Simulation summary

cubic Mn2O7Tl2 (Fd-3m) by r²SCAN+U => Mn atomic magnetic moment μ(Mn) 2.70 μ_B; vs lab value: ordered moment 2.907 μB (for Mn, neutron powder diffraction)
CaMgIrSn (Cmc21) by r²SCAN => calcium 3d density of states at the Fermi energy per eV per calcium atom 0.24, iridium 5d density of states at the Fermi energy per eV per iridium atom 0.47, tin 5s density of states at the Fermi energy per eV per tin atom 0.036, tin 5p density of states at the Fermi energy per eV per tin atom 0.47
orthorhombic AsIn3S2 (Immm) by r²SCAN => DOS-weighted average of E − EF over occupied As 4p states -3.51 eV, per-atom electron population of the occupied S(3p) states 4.6, DOS-weighted average of E − EF over occupied S 3p states -4.10 eV
tetragonal Al4La3Y (P4/mmm) by r²SCAN => bandwidth of hyperbolic dispersion 0.00 eV, mean imaginary dielectric constant ε₂ due to interband transitions at wavelengths of 800 to 2500 nm 35
rhombohedral Ir3MgO24S6 (R3) by HSE06 => theoretical band-gap energy 0.59 eV
orthorhombic AlGeW (F222) by r²SCAN => avg. Bader vol. (W) 21.5 Å^3, avg. Bader vol. (Al) 6.8 Å^3, avg. Bader vol. (Ge) 16.7 Å^3
triclinic Nb2S9 (P-1) by r²SCAN => band gap Eg neglecting spin-orbit coupling (r2SCAN) 1.34 eV
rhombohedral GdOPZn (R-3m) by HSE06 => theoretical band-gap energy 2.05 eV
TlCu3Br8 (Pm) by r²SCAN+U+rVV10 => first-neighbor distance r(Cu–Br) 2.38 Å, first-neighbor distance r(Tl–Br) 2.65 Å
rhombohedral Cu4P10Si (R3m) by r²SCAN => per-atom electron population of the occupied Cu(3d) states 9.7, DOS-weighted average of E − EF over occupied Cu 3d states -3.29 eV, per-atom electron population of the occupied Si(3p) states 2.6, DOS-weighted average of E − EF over occupied Si 3p states -4.42 eV, per-atom electron population of the occupied P(3p) states 3.5, DOS-weighted average of E − EF over occupied P 3p states -4.90 eV
tetragonal IrPdTi2 (P4/mmm) by r²SCAN => unscreened free-electron (Drude) plasma energy 4.76 eV, minimum unscreened plasma energy over polarizations 4.69 eV, lowest volume plasmon energy Ep 11.81 eV, plasmonic FOM (−Re ε/Im ε) at 633 nm 0.18, opaque-surface solar absorptance α_sol 39 %, luminous transmittance T_lum for a 10 nm thin film 23 %
monoclinic O8P2PtSr (C2/m) by r²SCAN => mh* (∥ b) 1.9 m_0, mh* along a 3.4 m_0